Calculated properties

Crystal & Space group & Case & Theory & Remark & Result & observed \\
\hline
RuC$_{2}$ & Pmmn, no. 59 & - & r²SCAN & - & atomic volume 9.6 Å^3/atom & - \\
Mn5Si3-type Y$_{5}$Si$_{3}$ & - & La$_{\mathrm{Y}}$ (8-fold site), 1 in 20 & r²SCAN & - & energy of substitution 0.52 eV & - \\
MnSbTe & P3m1, no. 156 & two-dimensional crystal, 2 layers & DFT-LDA & - & mean density of states in a window of roughly ±0.2 eV centred on E$_{F}$ 0.612 states/eV per atom; spin polarization around the Fermi energy -6.36 %; largest local magnetic moment (spin contribution) 2.914 μ_B & - \\
Ru2CoCu4Al & R3m & Sn substituting for Al, 1 in 4 & r²SCAN & - & a-axis length 4.141 Å; unit-cell edge length c 20.39 Å; mean dopant–neighbour distance over the 14 closest atoms 2.771 Å; relative change in mean atomic volume 1.880 % & - \\
MoNb$_{2}$N$_{3}$ & P-6m2, no. 187 & C$_{\mathrm{N}}$ (site 2 of 3), 1 in 24 & GGA-PBEsol & - & mean density of states in a window of roughly ±0.4 eV centred on E$_{F}$ 0.395 states/eV per atom & - \\
ZrHf$_{7}$C$_{3}$N$_{5}$ & P3m1, no. 156 & - & GGA-PBEsol & - & formation energy per atom -1.45 eV per atom & - \\
AlNb$_{4}$C$_{2}$As & P-6m2, no. 187 & neutral V$_{\mathrm{As}}$, 32-atom cell, from the pure elements & GGA-PBEsol & - & defect formation energy 2.31 eV & - \\
ordered Zr$_{0.5}$Ti$_{0.5}$Ge$_{2}$O$_{6}$ & C2, no. 5 & neutral V$_{\mathrm{O}}$ (site 2 of 6), 36-atom cell, from the pure elements & r²SCAN & - & defect formation energy 4.53 eV & - \\
CrRuIrGa & F-43m & (110) surface, 10.5 Å film & DFT-LDA & not the ground state & mean density of states in a window of roughly ±0.2 eV centred on E$_{F}$ 1.087 states/eV per atom; spin polarization around the Fermi energy 51.87 %; largest local magnetic moment (spin contribution) 1.914 μ_B & - \\
Al$_{5}$CuTi$_{4}$ & P3m1, no. 156 & neutral V$_{\mathrm{Al}}$ (site 4 of 5), 40-atom cell & GGA-PBEsol & - & mean density of states in a window of roughly ±0.4 eV centred on E$_{F}$ 0.825 states/eV per atom & - \\
BaHfP2 & R-3m & neutral Ba vacancy, 28-atom cell & r2SCAN-L & - & mean density of states in a window of roughly ±0.4 eV centred on E$_{F}$ 0.334 states/eV per atom & - \\
InGaP2 & R3m & - & r²SCAN & - & a-axis length 4.014 Å; unit-cell edge length c 79.05 Å & - \\
HgCd$_{2}$SeTe$_{2}$ & P3m1, no. 156 & neutral V$_{\mathrm{Cd}}$ (next to 4 Se), 36-atom cell & GGA-PBEsol & doubtful: the moment doesn't fit the electron count, so bands are partly filled on this k-mesh & net spin magnetic moment per cell 0.902 μ_B; largest local magnetic moment (spin contribution) 0.108 μ_B & - \\
Sr4SnS5 & I4/m & - & TASK & doubtful & reflectivity at 589 nm 21.71 %; n(589 nm) 2.745; Im(ñ) at 589 nm 0.008 & - \\
Al$_{5}$AuPtLa & Imm2, no. 44 & - & GGA-PBEsol & - & mean density of states in a window of roughly ±0.2 eV centred on E$_{F}$ 0.311 states/eV per atom & - \\
O3-TiNaS$_{2}$ & R-3m, no. 166 & neutral V$_{\mathrm{Ti}}$, 28-atom cell & TASK & - & mean density of states in a window of roughly ±0.4 eV centred on E$_{F}$ 0.367 states/eV per atom & - \\
(100)-oriented Pd$_{2}$LaSbP surface & P4/nmm, no. 129 & 6.7 Å film & GGA-PBEsol & - & vacuum work function 4.10 eV & - \\
PtPdZrSi$_{2}$ & I-4m2, no. 119 & - & r²SCAN & - & ρ$_{calc}$ 9.347 g/cc; average nearest-neighbor distance 2.484 Å; average distance from Pt to its 4 nearest neighbors 2.426 Å; average distance from Pd to its 4 nearest neighbors 2.426 Å & - \\
NiPtGe$_{2}$ & P2$_{1}$/m, no. 11 & - & TASK & - & mean density of states in a window of roughly ±0.2 eV centred on E$_{F}$ 0.336 states/eV per atom & - \\
NiCo$_{3}$Si$_{4}$ & P4/mmm, no. 123 & Fe$_{\mathrm{Co}}$ (site 3 of 3), 1 in 12 & GGA-PBEsol & - & mean density of states in a window of roughly ±0.4 eV centred on E$_{F}$ 0.644 states/eV per atom; spin polarization around the Fermi energy -17.35 %; net spin magnetic moment per cell 4.15 μ_B; largest local magnetic moment (spin contribution) 0.907 μ_B & - \\
TaCr$_{3}$Ag$_{2}$S$_{8}$ & R-3m, no. 166 & neutral V$_{\mathrm{Ag}}$, 28-atom cell & r²SCAN & - & mean density of states in a window of roughly ±0.4 eV centred on E$_{F}$ 0.277 states/eV per atom; spin polarization around the Fermi energy 57.86 %; net spin magnetic moment per cell 17.19 μ_B; largest local magnetic moment (spin contribution) 2.998 μ_B & - \\
TaZn8 & I4/mmm & (100) surface, 4.1 Å film & r²SCAN & - & vacuum work function 4.33 eV & - \\
(110)-oriented HgCs$_{2}$F$_{6}$ surface & Fm-3m, no. 225 & 9.6 Å film & HSE & doubtful: the cells may be in different spin or electronic states, so their differences needn't come from the stated change & mean density of states in a window of roughly ±0.2 eV centred on E$_{F}$ 0.895 states/eV per atom & - \\
(110)-oriented RuMn$_{4}$Hf$_{5}$ surface & P4/mmm, no. 123 & 4.4 Å film & HSE & - & calculated band gap E$_{g}$ 0.00 eV & - \\
Zn$_{3}$Mg$_{3}$S$_{2}$Te$_{4}$ & Cm, no. 8 & neutral Te$_{\mathrm{Zn}}$ (site 2 of 3), 36-atom cell, from the pure elements & SCAN+rVV10 & doubtful: it includes the strain energy of another functional's geometry & defect formation energy 2.62 eV & - \\
MoZnInF6 & P312 & (11-20) surface, 8.2 Å film & r2SCAN+rVV10 & - & magnetization M 0.33 Bohr magnetons per atom & - \\
Ag$_{5}$Y & F-43m, no. 216 & neutral V$_{\mathrm{Y}}$, 24-atom cell & r²SCAN & - & average outward relaxation of the first-neighbor shell around the defect 0.010 Å; maximum host-atom displacement 0.079 Å & - \\
ZnCuAs & F-43m, no. 216 & Ga$_{\mathrm{Zn}}$, 1 in 8 & r2SCAN+SOC & - & mean density of states in a window of roughly ±0.4 eV centred on E$_{F}$ 0.224 states/eV per atom & - \\
(110)-oriented Mn$_{2}$NbZr surface & P4/mmm, no. 123 & 4.3 Å film & optPBE-vdW & - & calculated band gap E$_{g}$ 0.00 eV & - \\
ε-Ti$_{2}$N & P4$_{2}$/mnm, no. 136 & - & GGA-PBEsol & - & atomic volume 12.0 Å^3/atom & volume 12.37 Å³/atom (diffraction) \\
(110)-oriented AlIrSc$_{2}$ surface & P4/mmm, no. 123 & 4.7 Å film & BEEF-vdW & - & vacuum work function 3.95 eV & - \\
Ni$_{2}$MgSi$_{2}$ & I4/mmm, no. 139 & - & HSE & - & mean density of states in a window of roughly ±0.2 eV centred on E$_{F}$ 0.393 states/eV per atom & - \\